| Compound | Symmetry | Case | Method | Remark | Result | observed |
|---|---|---|---|---|---|---|
| ReMoS3Te | P3m1, No. 156 | - | vdW-DF-cx | - | density of states within about 0.2 eV of the Fermi level 0.359 states/eV per atom | - |
| Mo-Al compound Mo2Al | I4/mmm, No. 139 | - | PBEsol | - | density of states within about 0.2 eV of the Fermi level 0.807 states/eV per atom; mean Fermi velocity 3.363 10⁵ m/s | - |
| Sn2CGe | P-4m2, No. 115 | - | PBE | - | density of states within about 0.2 eV of the Fermi level 0.185 states/eV per atom; mean Fermi velocity 3.835 10⁵ m/s | - |
| hafnium zirconium titanium nitride (HfZrTi2N4) | Cmmm, No. 65 | - | PBE | - | density of states within about 0.2 eV of the Fermi level 0.431 states/eV per atom | - |
| tantalum niobium chromium nitride (Ta2NbCrN4) | P3m1, No. 156 | -2.25% biaxial strain in the (11-20) plane, other dimensions held | PBE | - | density of states within about 0.2 eV of the Fermi level 0.340 states/eV per atom; spin polarisation near the Fermi level -20.20 %; largest spin moment on one atom 1.352 μB; energy relative to the unstrained cell 22.75 meV/atom; mean in-plane stress, positive in tension -13.32 GPa | - |
| hcp Co | P63/mmc | +1.6% biaxial strain in the (0001) plane, other dimensions held | PBE | - | density of states within about 0.2 eV of the Fermi level 0.901 states/eV per atom; mean Fermi velocity 3.265 10⁵ m/s; spin polarisation near the Fermi level -65.49 %; largest spin moment on one atom 1.701 μB; mean in-plane stress, positive in tension 7.403 GPa | unstrained Co (P63/mmc): ordered moment = 1.71 μB (powder, for Co) |
| lithium sulfide (Li8S) | Immm, No. 71 | on the lattice of Ag8S | rev-vdW-DF2 | - | density of states within about 0.2 eV of the Fermi level 0.238 states/eV per atom | - |
| Pd-Co compound PdCo7 | Fmmm, No. 69 | - | PBEsol | - | density of states within about 0.2 eV of the Fermi level 1.099 states/eV per atom; spin polarisation near the Fermi level -73.20 %; largest spin moment on one atom 1.731 μB | - |
| hafnium tin selenide (HfSnSe4) | - | two-dimensional (2D) nanosheet, on the lattice of HfSnS4 | PBE | doubtful | density of states within about 0.2 eV of the Fermi level 0.194 states/eV per atom | - |
| Fe2PtNi | Pmmm | - | r²SCAN | - | density of states within about 0.2 eV of the Fermi level 0.574 states/eV per atom; mean Fermi velocity 4.827 10⁵ m/s; spin polarisation near the Fermi level -50.92 %; largest spin moment on one atom 3.015 μB | - |
| B2 AuLu | Pm-3m, No. 221 | - | PBE | - | density of states within about 0.2 eV of the Fermi level 0.484 states/eV per atom; mean Fermi velocity 7.191 10⁵ m/s; shear modulus (Hill average) 35.89 GPa; Young's modulus (Hill average) 95.73 GPa; elastic constant C11 135.8 GPa; elastic constant C12 75.84 GPa | - |
| MoSiC2 | P-4m2 | +3% biaxial strain in the (001) plane, other dimensions held | LDA | - | density of states within about 0.2 eV of the Fermi level 0.645 states/eV per atom; mean Fermi velocity 4.043 10⁵ m/s; energy relative to the unstrained cell 28.02 meV/atom; mean in-plane stress, positive in tension 12.03 GPa | - |
| Cu3SiTe | Pmmm | - | PBE | - | density of states within about 0.2 eV of the Fermi level 0.464 states/eV per atom | - |
| Ti-Mo-Fe compound Ti2MoFe | P2/m, No. 10 | - | PBEsol | - | density of states within about 0.2 eV of the Fermi level 1.090 states/eV per atom; mean Fermi velocity 3.198 10⁵ m/s; largest spin moment on one atom 0.000 μB; spin polarisation near the Fermi level -2.07 % | - |
| Ni2AgSn | Fm-3m | on the lattice of Ni2MnSn | PBEsol | - | density of states within about 0.2 eV of the Fermi level 0.536 states/eV per atom; mean Fermi velocity 6.471 10⁵ m/s; largest spin moment on one atom 0.000 μB | - |
| ordered Sn0.1Si0.4Ge0.5 | R3m, No. 160 | -0.75% biaxial strain in the (0001) plane | PBEsol | - | density of states within about 0.2 eV of the Fermi level 0.083 states/eV per atom; energy relative to the unstrained cell 1.343 meV/atom; mean in-plane stress, positive in tension -1.211 GPa | - |